| Formula | Symmetry | experimental value | Theory | Bulk modulus [GPa] |
|---|---|---|---|---|
| EuCoO3 | Pm-3m | - | PBE | 168 |
| LaPt5 | P6/mmm | - | r2SCAN | 195 |
| MgPt3 | Pm-3m | - | PBE | 185 |
| β-Ag2Te | P21/c | bulk modulus 66.48 GPa (monoclinic beta-Ag2Te, powder, 300 K, high-pressure XRD) | r2SCAN+rVV10 | 38 |